Calculated properties

Hf2ZrS6 [P-31m], sheet, 2 layers by PBE+D3(BJ) => electron affinity (EA) 5.26 eV
KHgAs [P63/mmc], (11-20) surface, 9.0 Å film by r2SCAN => surface energy σ 0.36 J m⁻²
SnS2, neutral missing S atom (v(S)) in a sheet, 36-atom cell by PBEsol => electron affinity (EA) 5.22 eV
InAgAu3 [No. 156], neutral missing Ag atom (v(Ag)), 30-atom cell by LDA => mean density of states in a window of roughly ±0.4 eV centred on E_F 0.306 states/eV per atom
ZrNbMo4S12 [Cm] by GFN1-xTB (tight binding) => calculated bandgap 0.00 eV
AlFeLa2O6 [No. 148], neutral missing La atom (v(La)), 40-atom cell by LDA => net spin magnetisation per cell 17 μB, largest local magnetic moment (spin contribution) 4.036 μB
AlTa [No. 123], neutral antisite Al on the Ta sublattice (Al(Ta)), 32-atom cell, Ta-rich by MACE-MPA-0 (machine-learned potential) => E_f 0.44 eV
NiAs-type CrTe, (11-20) slab, 6.1 Å film by r2SCAN (remark: doubtful: it includes the strain energy of another functional's geometry) => surface energy σ 0.53 J m⁻²
RhRu5 [No. 25], Ag dopant on a Rh site (Ag(Rh)), 25% Ag by PBE => lattice parameter a 2.727 Å, cell length b 12.96 Å, cell length c 4.727 Å, average distance from the dopant site to its 12 nearest neighbors 2.730 Å, change in cell volume per atom 0.925 %
Ga3InSe2S2 [No. 156], Br dopant on a Se site (Br(Se)) (site 1 of 2), 12.5% Br by PBE+D3(BJ) (remark: doubtful: the moment doesn't fit the electron count, so bands are partly filled on this k-mesh) => net spin magnetisation per cell 0.556 μB, largest local magnetic moment (spin contribution) 0.054 μB
ReMoS4 [No. 6], two-dimensional (2D) nanosheet, 1 layer by r2SCAN+SOC => mean density of states in a window of roughly ±0.2 eV centred on E_F 0.469 states/eV per atom
NiCoFe2 [No. 123], Li dopant on a Ni site (Li(Ni)), 12.5% Li by PBE => mean density of states in a window of roughly ±0.4 eV centred on E_F 0.977 states/eV per atom, spin polarization near E_F -63.30 %, net spin magnetisation per cell 60.3 μB, largest local magnetic moment (spin contribution) 2.673 μB
Cd4ZnSSe2Te2 [No. 8] by PBE => E_form -0.55 eV/atom
Mo3SeS5 [No. 8] by PBE+D3(BJ) => E_form -0.96 eV/atom
GaIn4Sb3As2 [No. 8] by MACE-MPA-0+D3(BJ) (machine-learned potential) => incompressibility 49 GPa
In3PSb2 [P3m1], Te substituting for Sb (site 1 of 2), 1 in 8 by r2SCAN+D4+SOC => substitutional energy 0.06 eV
CuNi [No. 12] by PBEsol (remark: doubtful) => spin polarization near E_F -48.33 %
HYO2 [Pmn21] by LDA => E_form -2.98 eV/atom
ZrTiAl2Sb2 [F222], As substituting for Sb, 25% As by PBE => mean density of states in a window of roughly ±0.4 eV centred on E_F 0.475 states/eV per atom
gamma-Nb4N3 [No. 139], (100) slab, 8.7 Å film by PBEsol => electron work function 3.23 eV
SnSTe [No. 156] by WC => calculated bandgap 0.00 eV
Ni2GeSi [No. 11], (010) slab, 5.1 Å film by r2SCAN => mean density of states in a window of roughly ±0.2 eV centred on E_F 0.475 states/eV per atom
MoWGeSi3 [No. 38], (010) slab, 9.1 Å film by LDA => electron work function 4.57 eV
SnSb2Te4 [R-3m] by rev-vdW-DF2 => average volume per atom 32.6 Å3/atom; vs observed: volume 31.94 Å³/atom (diffraction)